Simulation summary

[SCAN] AgCu (Pmma): electronic density of states near the Fermi level (within about 0.2 eV) = 0.304 states/eV per atom, average vF = 10.57 10⁵ m/s
[r²SCAN] Sr2TiSnO6 (I4/m) (remark: doubtful): refractive index difference ne − no = 0.015
[LDA] YScO2 (R-3m): cell volume per atom = 15.9 A^3/atom
[DD-r2SCANH] InGa7Se6S2 (P3m1), pressurized to 0.5 GPa: computed bandgap energy = 2.10 eV
[SevenNet-0 (machine-learned potential)] Ni4Ga4SiGe (C2/m): enthalpy of formation = -0.39 eV/atom
[RPA@r2SCAN] La2CoSi (R3m): enthalpy of formation = -0.37 eV/atom
[r2SCAN+D3(BJ)] HfZr3Se6Te2 (P3m1), under biaxial strain of -0.75% in the (0001) plane: strain along the (0001) plane normal = 0.351 %
[HSE] SnHfO3 (R3m): me* = 0.39 m0
[r²SCAN] GeSi4C5 (I-4m2): hole effective mass mh* harmonically averaged over directions = 0.462 m0, Hill shear modulus = 193.8 GPa, Young's modulus (Voigt–Reuss–Hill average) = 449.2 GPa, C11 = 514.5 GPa, C12 = 15.23 GPa
[GGA-PBEsol] TiGeO4 (Cmmm), pressurized to 5 GPa: computed bandgap energy = 1.25 eV
[LDA] CsIF6 (cesium hexafluoroiodate(V)) (R-3), under biaxial strain of -2% in the (10-10) plane: cell volume per atom = 15.9 A^3/atom
[PET-OMAD-S (machine-learned potential)] In2Al2AsP3 (P-4m2): bulk modulus = 70 GPa
[GGA-PBEsol] δ′-NbN (P63/mmc), -1.5% uniaxial strain along [1-100]: cell volume per atom = 10.4 A^3/atom; vs measured: unstrained NbN (P63/mmc): volume 10.55 Å³/atom (diffraction)
[DD-r2SCANH] Ba2Ta2O7 (Imma), sheared by +3.6% between the [001] and [010] axes: computed smallest valence-to-conduction band gap at the same k-point = 5.396 eV
[HSE] CsVCl6 (C2/m): enthalpy of formation = -1.34 eV/atom
[LDA (VWN)] VTa2W3 (P4/mmm): electronic density of states near the Fermi level (within about 0.2 eV) = 0.788 states/eV per atom
[HSE] BaCdPt2In (F222): cell volume per atom = 24.1 A^3/atom
[LDA+SOC] Sc2GaAlN4 (P3m1): me* = 0.31 m0
[rVV10] Nb3Se2Te4 (P3m1): enthalpy of formation = -0.48 eV/atom
[GGA-PBEsol] K2GaBC2 (C2/m): cell volume per atom = 14.4 A^3/atom
[PET-OMAD-S (machine-learned potential)] half-Heusler TiIrSb: cell volume per atom = 19.1 A^3/atom
[MS0] Ta4NbW (C2/m), under biaxial strain of +1.6% in the (010) plane: electronic density of states near the Fermi level (within about 0.2 eV) = 1.135 states/eV per atom, strain-induced change in total energy = 7.084 meV atom⁻¹, mean in-plane stress (negative in compression) = 4.193 GPa
[MACE-MPA-0 (machine-learned potential)] RbYTe2 (P-3m1): lowest Γ-point phonon frequency excluding acoustic modes (imaginary reported as negative) = 48.40 cm-1
[LDA] BaSrAg2PAs (Imm2) (remark: doubtful: it includes the strain energy of another functional's geometry): enthalpy of formation = -0.79 eV/atom
[HSE] HfZr2MoN4 (P-6m2): electronic density of states near the Fermi level (within about 0.2 eV) = 0.273 states/eV per atom
[GGA-PBEsol] In2Al2AsBi3 (R3m) (remark: without LO-TO splitting): highest phonon wavenumber at q = 0 (without LO–TO splitting) = 334 cm-1
[GGA-PBEsol] CsMg3ZnPAs2 (Pmm2) (remark: doubtful): mean high-frequency relative permittivity = 8.312, directionally averaged long-wavelength refractive index = 2.883
[HSE] AuCaSb (F-43m): electronic density of states near the Fermi level (within about 0.4 eV) = 0.029 states/eV per atom, maximum zone-centre vibrational frequency of the computational cell = 203.4 cm-1
[HSE] NbCoSi (F-43m): computed smallest valence-to-conduction band gap at the same k-point = 1.908 eV, hole effective mass mh* harmonically averaged over directions = 0.547 m0, Hill shear modulus = 123.7 GPa, Young's modulus (Voigt–Reuss–Hill average) = 311.8 GPa, C11 = 385.2 GPa, C12 = 132.9 GPa
[PET-MAD-S 1.6 (machine-learned potential)] KNaIn2Si2 (P4mm): enthalpy of formation = -0.03 eV/atom
[GGA-PBEsol] NiPdAgIn (Pmmm): electronic density of states near the Fermi level (within about 0.2 eV) = 0.271 states/eV per atom, Hill shear modulus = 59.19 GPa, Young's modulus (Voigt–Reuss–Hill average) = 157.1 GPa, Poisson's ratio from the Hill-averaged bulk and shear moduli = 0.328, longitudinal acoustic velocity (polycrystalline average) = 4.665 km s⁻¹, polycrystalline transverse sound velocity = 2.363 km s⁻¹
[PET-MAD-S 1.6 (machine-learned potential)] Sc2InN3 (P-3m1), under biaxial strain of -3.6% in the (0001) plane, other dimensions fixed: strain-induced change in total energy = 52.48 meV atom⁻¹, mean in-plane stress (negative in compression) = -21.81 GPa